ScTiZr6Cu4 (I4mm), +1.2% biaxial strain in the (001) plane by r2SCAN (remark: without LO-TO splitting) => highest zone-center phonon 244 cm⁻¹
antifluorite magnesium silicide, (111)-plane biaxial strain: -1% by r2SCAN (remark: without LO-TO splitting) => highest zone-center phonon 300 cm⁻¹; vs measured: unstrained Mg2Si (Fm-3m): highest zone-centre phonon = 267 cm⁻¹ (at 300 K)
magnesium metastannate (MgSnO3) (Pnma, orthorhombic), using the CdSnO3 cell parameters by SevenNet-l3i5 (machine-learned potential) (remark: without LO-TO splitting) => highest zone-center phonon 574 cm⁻¹
Ca2PtP (Amm2, orthorhombic) by PET-OMat-S (machine-learned potential) (remark: without LO-TO splitting) => highest zone-center phonon 287 cm⁻¹
Zn3MoO6 (R3), -2% biaxial strain in the (0001) plane by PBEsol (remark: without LO-TO splitting) => highest zone-center phonon 788 cm⁻¹
Sr2CdAsSb (Cmc21) by r2SCAN (remark: without LO-TO splitting) => highest zone-center phonon 166 cm⁻¹
CsIF6 (R-3) by LDA (remark: without LO-TO splitting) => highest zone-center phonon 549 cm⁻¹
ZrTaRu2 (P4/mmm) by HISS (remark: without LO-TO splitting) => highest zone-center phonon 231 cm⁻¹
copper(I) tetrabromoaluminate (CuAlBr4) (I-4, tetragonal), using the CuAlCl4 cell parameters by PBEsol (remark: without LO-TO splitting) => highest zone-center phonon 396 cm⁻¹
CaWO4 (I41/a), -3% uniaxial strain along [001] by HSE06 (remark: without LO-TO splitting) => highest zone-center phonon 950 cm⁻¹; vs measured: unstrained CaWO4 (I41/a): highest zone-centre phonon = 911 cm⁻¹ (room-temperature Raman scattering)
Rb2ZnGeSe4 (I-42m, tetragonal) by BEEF-vdW (remark: without LO-TO splitting) => highest zone-center phonon 262 cm⁻¹
Zr4O (Pm-3m, cubic) by HSE06 (remark: without LO-TO splitting) => highest zone-center phonon 444 cm⁻¹
Sr4P2ClBr (P2/m, monoclinic) by r²SCAN+D3(BJ)-ATM (remark: without LO-TO splitting) => highest zone-center phonon 274 cm⁻¹
zinc molybdate (ZnMoO4) (P2/c, monoclinic), (100)-plane biaxial strain: -1.5% by PBEsol (remark: without LO-TO splitting) => highest zone-center phonon 863 cm⁻¹; vs measured: unstrained ZnMoO4 (P2/c): highest zone-centre phonon = 878 cm⁻¹ (powder, FT-Raman)
TaWV2S8 (Pmm2, orthorhombic) by r²SCAN+D3(BJ) (remark: without LO-TO splitting) => highest zone-center phonon 424 cm⁻¹
Ba2SrSb2 (P-3m1, trigonal) by vdW-DF-cx (remark: without LO-TO splitting) => highest zone-center phonon 125 cm⁻¹
MgCd3Te4 (I-42m) by r2SCAN (remark: without LO-TO splitting) => highest zone-center phonon 246 cm⁻¹
ScPd2Zn3 (P4mm, tetragonal) by MACE-MPA-0 (machine-learned potential) (remark: without LO-TO splitting) => highest zone-center phonon 209 cm⁻¹
Al3PAsSb (P3m1), +0.8% biaxial strain in the (11-20) plane by r2SCAN (remark: without LO-TO splitting) => highest zone-center phonon 425 cm⁻¹
AgCu5 (Cmmm, orthorhombic) by HISS (remark: without LO-TO splitting) => highest zone-center phonon 219 cm⁻¹
YHfTaO6 (P42nm, tetragonal) by r²SCAN+D3(BJ)-ATM (remark: without LO-TO splitting) => highest zone-center phonon 831 cm⁻¹
CaLaZn (I4mm, tetragonal) by SevenNet-l3i5 (machine-learned potential) (remark: without LO-TO splitting) => highest zone-center phonon 120 cm⁻¹
NiAuAg2 (R3m, rhombohedral) by HSE06 (remark: without LO-TO splitting) => highest zone-center phonon 203 cm⁻¹
tantala (Ta2O5) (Cmmm, orthorhombic), +1.2% [100]/[010] shear strain by r2SCAN (remark: without LO-TO splitting) => highest zone-center phonon 860 cm⁻¹